{"compound": "rhombohedral Ni2CuSn4", "space_group": "R-3m", "method": "optPBE-vdW", "cell volume per atom [Å³/atom]": 20}
{"compound": "monoclinic Co2CuAl4", "space_group": "C2/m", "method": "HSEsol", "remark": "doubtful", "cell volume per atom [Å³/atom]": 14}
{"compound": "orthorhombic Ta6WMo5", "space_group": "Immm", "method": "PBEsol", "cell volume per atom [Å³/atom]": 16}
{"compound": "orthorhombic ZrAgAl", "space_group": "Imma", "method": "AM05", "cell volume per atom [Å³/atom]": 18}
{"compound": "monoclinic BaGd2Te3", "space_group": "C2/m", "method": "HSE06", "cell volume per atom [Å³/atom]": 34}
{"compound": "RbMg2Zn2As3", "space_group": "P-4m2", "method": "PET-OMat-S (machine-learned potential)", "cell volume per atom [Å³/atom]": 25}
{"compound": "orthorhombic ZnSnAs2", "space_group": "Amm2", "measured": "ZnSnAs2 (I-42d): volume = 25.04 Å³/atom (diffraction)", "method": "PBEsol", "cell volume per atom [Å³/atom]": 25}
{"compound": "orthorhombic Ag4Co", "space_group": "Ibam", "system": "+1.5% uniaxial strain along [100]", "method": "r2SCAN", "cell volume per atom [Å³/atom]": 17}
{"compound": "V6Cr2Mo3In", "space_group": "Immm", "method": "r2SCAN", "cell volume per atom [Å³/atom]": 14}
{"compound": "orthorhombic LiCa5Zn5Sn", "space_group": "Imm2", "method": "MACE-MPA-0 (machine-learned potential)", "cell volume per atom [Å³/atom]": 24}
{"compound": "SrMoS3", "space_group": "Pm-3m", "system": "at 4.5 GPa", "method": "HSE06", "cell volume per atom [Å³/atom]": 20}
{"compound": "InAl2NSb2", "space_group": "Cm", "method": "r2SCAN", "cell volume per atom [Å³/atom]": 23}
{"compound": "orthorhombic La3Pd4Pb4", "space_group": "Immm", "method": "PBEsol", "cell volume per atom [Å³/atom]": 24}
{"compound": "trigonal MoCl6", "space_group": "P-31m", "system": "at 0.5 GPa", "method": "rev-vdW-DF2", "cell volume per atom [Å³/atom]": 24}
{"compound": "orthorhombic Ti2Co3NiSi4", "space_group": "C222", "method": "PBEsol", "cell volume per atom [Å³/atom]": 12}
{"compound": "tetragonal ScRuZn5", "space_group": "P4/mmm", "system": "+1.2% biaxial strain in the (001) plane", "method": "r2SCAN+D3(BJ)-ATM", "cell volume per atom [Å³/atom]": 17}
{"compound": "cubic Sc2Pt6B", "space_group": "Fm-3m", "method": "PBEsol", "cell volume per atom [Å³/atom]": 15}
{"compound": "orthorhombic Ba3Sr3Zn2CdGe3", "space_group": "Imm2", "method": "HSE06", "cell volume per atom [Å³/atom]": 32}
{"compound": "trigonal Ca2In6Cd", "space_group": "P-3m1", "method": "PBEsol", "cell volume per atom [Å³/atom]": 26}
{"compound": "rhombohedral IrYF6", "space_group": "R-3", "method": "BLYP", "cell volume per atom [Å³/atom]": 18}
{"compound": "orthorhombic NiNb2O6", "space_group": "Cmmm", "measured": "NiNb2O6 (Pbcn): volume = 11.09 Å³/atom (diffraction)", "method": "MACE-MPA-0 (machine-learned potential)", "remark": "not the ground state", "cell volume per atom [Å³/atom]": 12}
{"compound": "monoclinic CdSn2O2Br2", "space_group": "C2/m", "method": "r2SCAN+rVV10", "cell volume per atom [Å³/atom]": 23}
{"compound": "tetragonal PbZn4SSe4", "space_group": "I-4m2", "method": "PET-OMat-S (machine-learned potential)", "cell volume per atom [Å³/atom]": 26}
{"compound": "tetragonal Ag4SO5", "space_group": "I4/m", "method": "SG4", "cell volume per atom [Å³/atom]": 12}
{"compound": "In3PAs2", "space_group": "P4/mmm", "method": "PBEsol", "remark": "doubtful: the cell's symmetry or starting geometry may have kept it from a lower structure", "cell volume per atom [Å³/atom]": 21}
{"compound": "tetragonal Hg2Zn5S7", "space_group": "I-4m2", "method": "SevenNet-0 (machine-learned potential)", "cell volume per atom [Å³/atom]": 22}
{"compound": "orthorhombic Sr4In2Zn6Sn3Ge5", "space_group": "Fmm2", "system": "-0.75% biaxial strain in the (001) plane", "method": "PET-OMat-S (machine-learned potential)", "cell volume per atom [Å³/atom]": 24}
{"compound": "monoclinic ScBi3Ru2O9", "space_group": "C2/m", "method": "PBEsol", "cell volume per atom [Å³/atom]": 13}
{"compound": "orthorhombic SnGeSi8", "space_group": "Imm2", "system": "+1% uniaxial strain along [001]", "method": "PET-MAD-S 1.6 (machine-learned potential)", "cell volume per atom [Å³/atom]": 22}
{"compound": "tetragonal MgTiGa2", "space_group": "P4/mmm", "method": "PET-MAD-S 1.6 (machine-learned potential)", "cell volume per atom [Å³/atom]": 16}
{"compound": "monoclinic Na2Au2SeS5", "space_group": "C2", "method": "OFR2", "cell volume per atom [Å³/atom]": 23}
{"compound": "rhombohedral Mo5Al2C2N", "space_group": "R-3m", "system": "at 10 GPa", "method": "PET-OMAD-S (machine-learned potential)", "cell volume per atom [Å³/atom]": 12}